When unstrained SiP (Cmc21) is measured, the volume is 20.64 Å³/atom (293 K, diffraction). According to rev-vdW-DF2, SiP [P-3m1] (-1% (0001) biaxial strain) has an atomic volume of 20.3 Å3/atom.

According to PET-OMat-S (machine-learned potential), LaPtAlSi2 [I4mm] has an atomic volume of 19.2 Å3/atom.

According to PET-OMat-S (machine-learned potential), InTaSe₄ (indium tantalum selenide) [P2/c] ([100] axis strained uniaxially by -1%) has an atomic volume of 25.4 Å3/atom.

According to HSE03, AgCuAl6 [Fm-3m] has an atomic volume of 16.0 Å3/atom.

At the LDA level, ZrTaWMo intermetallic [Pm] shows an atomic volume of 16.9 Å3/atom.

According to r2SCAN, TiMoSi (titanium molybdenum silicide) [Ima2] has an atomic volume of 14.8 Å3/atom.

At the optB86b-vdW level, LaZrN₂ (lanthanum zirconium nitride) [R-3m] shows an atomic volume of 14.5 Å3/atom.

At the PBEsol level, BaPb₂SnTe₄ (barium lead tin telluride) [P2/m] shows an atomic volume of 35.0 Å3/atom.

When unstrained PbTe (Fm-3m) is measured, the volume is 33.60 Å³/atom (diffraction). According to HSE06, PbTe (lead telluride) [P6₃/mmc] ([11-20] axis strained uniaxially by +0.8%) has an atomic volume of 35.3 Å3/atom.

According to MACE-MPA-0 (machine-learned potential), Sr₂AuAs (strontium gold arsenide) [R-3m] has an atomic volume of 32.8 Å3/atom.

At the N12 level, AgPbSeF [P4/nmm] (-1% (001) biaxial strain) shows an atomic volume of 19.6 Å3/atom.

In experiments on LiBaSb (P63/mmc), the volume is 31.22 Å³/atom (293 K, diffraction). At the PET-MAD-S 1.6 (machine-learned potential) level, LiBaSb (lithium barium antimonide) [P-6m2] shows an atomic volume of 32.2 Å3/atom.